crystal, space group, case, method, remark, result, experimental value
monoclinic Li5SbO5, C2/m, -, LDA, -, computed direct band gap 3.092 eV, -
tetragonal BaPbTa2S6, P4/mmm, -, vdW-DF3-opt1, doubtful, DOS near E_F (about ±0.2 eV) 0.314 states/eV per atom, -
rhombohedral CBrAs, R3m, "-1.5% equibiaxial strain in (0001), other strain components zero", GLLB-SC, -, harmonic mean of the directional hole effective masses 1.379 m₀, -
monoclinic Ca2Zr3O8, C2/m, -, r²SCAN, -, atomic volume 14.4 A^3/atom, -
PtGe2, Pnnm, -, GGA-PBEsol, -, Debye characteristic temperature from elastic data 297.3 K, -
monoclinic Mo2Ir3Co3, Pm, "+1.5% [100] uniaxial strain, lateral dimensions fixed", GGA-PBEsol, -, net magnetization 0.13 μ_B/atom, -
CaSb, P63/mmc, -, TPSSh, -, atomic volume 32.7 A^3/atom, -
rhombohedral ZnAl2SnO6, R3, "R3-ordered, unlike-pair fraction 23%", r²SCAN, -, atomic volume 9.9 A^3/atom, -
cubic P4SiSe8, F-43m, -, GGA-PBEsol, -, atomic volume 22.7 A^3/atom, -
monoclinic In3AlP3Sb, Pm, -, HSE, -, computed electronic band gap 0.43 eV, -
B2Al5As4Bi3, R3m, -, vdW-DF2, -, DOS near E_F (about ±0.4 eV) 0.104 states/eV per atom, -
hexagonal La2O2S, -, under biaxial strain of +4.5% in the (0001) plane, B3PW91, -, computed electronic band gap 4.60 eV, -
Sr3MgO4, Pm-3m, -, HSE, -, atomic volume 15.7 A^3/atom, -
InSb, R-3m, -, PET-MAD-S 1.6 (machine-learned potential), -, compression modulus 51 GPa, "InSb (zincblende, F-43m): bulk modulus 47 GPa"
monoclinic ZnNbVO6, Cm, -, MS2, doubtful: it includes the strain energy of another functional's geometry, ΔH_f -2.22 eV per atom, -
Nb2Mo5, R-3m, -, optPBE-vdW, -, DOS near E_F (about ±0.2 eV) 0.526 states/eV per atom, -
rhombohedral Hg5SSeTe3, R3m, -, LDA, doubtful: it includes the strain energy of another functional's geometry, ΔH_f -0.10 eV per atom, -
orthorhombic Ti5VFe6, Immm, -, GGA-PBEsol, -, net magnetization 0.02 μ_B/atom, -
orthorhombic TaSe2, Fmm2, under biaxial strain of -2% in the (010) plane, r²SCAN+D3(BJ), -, atomic volume 21.6 A^3/atom, unstrained TaSe2 (P63/mmc): volume 21.67 Å³/atom (diffraction)
tetragonal CuFeS2, I-4, +4.5% uniaxial deformation along [001], r²SCAN, -, computed direct band gap 0.523 eV, "CuFeS2 (I-42d): smallest direct gap 0.76 eV (film, spectroscopic ellipsometry)"
orthorhombic MoRh, Pmma, -, GGA-PBEsol, -, DOS near E_F (about ±0.4 eV) 0.685 states/eV per atom, -
tetragonal NbAl2Co, I4/mmm, without spin polarization, r²SCAN, doubtful: it includes the strain energy of another functional's geometry, total energy with respect to the ferromagnetically initialised solution 283.0 meV per Co atom, -
rhombohedral Sr3BiO6, R-3, +0.5% uniaxial deformation along [0001], LDA, "doubtful: the average over energy may be far from the value at the Fermi level itself, and can even change the other way", DOS near E_F (about ±0.2 eV) 1.125 states/eV per atom, -
monoclinic MgCd2Sc6In3, C2/m, -, HSE, -, DOS near E_F (about ±0.4 eV) 0.562 states/eV per atom, -
tetragonal HfPd9Ga2, P4/mmm, -, HSE, without LO-TO splitting, highest optical phonon frequency at Γ 212 1/cm, -
orthorhombic TaPt2Pd, Pmmn, under biaxial strain of +0.8% in the (001) plane, SevenNet-l3i5 (machine-learned potential), -, atomic volume 16.0 A^3/atom, -
orthorhombic Mg2Cd2S3Se, Cmm2, -, r²SCAN, -, compression modulus 58 GPa, -
hexagonal FeMg2Al3Ga3, P-62m, -, LDA, doubtful: it includes the strain energy of another functional's geometry, ΔH_f -0.04 eV per atom, -
HfMnCoPt, Pmmm, -, PBEsol+DMFT, -, computed electronic band gap 0.00 eV, -
Hg2GeSiP4, I-4, -, r²SCAN, -, G_H 43.45 GPa; polycrystalline Young's modulus (Hill) 110.4 GPa; stiffness matrix element C11 121.1 GPa; stiffness matrix element C12 57.96 GPa; stiffness matrix element C13 62.58 GPa, -
tetragonal LaYO2Te, I4mm, "-2.4% equibiaxial strain in (001), other strain components zero", r²SCAN, -, computed electronic band gap 2.08 eV, -
monoclinic Mo5Cr, C2/m, +0.5% uniaxial deformation along [010], OFR2, -, DOS near E_F (about ±0.2 eV) 0.626 states/eV per atom, -